compound  space group  system  functional  result  observed
Cs2NiAs2  Cmcm, No. 63  -  r2SCANh  formation energy -0.6 eV per atom  -
SbAsF6  Pm, No. 6  -  r2SCAN+D4  formation energy -2.4 eV per atom  -
TaNb2ReOs2  P4/mmm, No. 123  spin-unpolarized  r2SCAN meta-GGA  volume 16 Å³ per atom  -
Pb2ZnF6  P-3m1, No. 164  -  PBE0  formation energy -2.4 eV per atom  -
ZrTiS6  Pm  -  r2SCAN+rVV10  volume 20 Å³ per atom  -
CoNi  R-3m, No. 166  -  r2SCAN meta-GGA  volume 11 Å³ per atom  -
LiMgFeF6  P312  -  r2SCAN+U  largest atomic moment 4.09 μB; magnetisation 0.00 T; lead of parallel spins over the best other order -1 meV per magnetic atom  -
Ca2NiO2(PO4)  Cmc21  -  r2SCAN+U  largest atomic moment 1.00 μB; magnetisation 0.00 T; lead of parallel spins over the best other order -1 meV per magnetic atom  -
Sc2Ti3B4N3  P-3m1, No. 164  -  GGA-PBE  density 4.58 g/cm³; cohesive energy 6.84 eV/atom; states at Fermi level 0.14 per eV per atom  -
Ta3CoB6  Pmmn, No. 59  -  GGA-PBE  calculated band gap 0.0 eV  -
Gd2MoO4N  C2/m  -  GGA-PBE  volume 14 Å³ per atom  -
Mg8Zr2As3Se7  P-6m2, No. 187  -  DFT-LDA  density 4.88 g/cm³; states at Fermi level 0.32 per eV per atom  -
TiTa4  I4/m  -  r2SCAN meta-GGA  formation energy 0.0 eV per atom  -
PtB  P-6m2  -  GGA-PBE  volume 12 Å³ per atom  PtB (P63/mmc): volume 9.91 Å³/atom (diffraction)
KLuHf2O6  Pmn21, No. 31  -  GGA-PBE  density 8.38 g/cm³; cohesive energy 6.84 eV/atom  -
Hf3ZrNi2  Fmm2  -  GGA-PBE  bulk modulus 129 GPa  -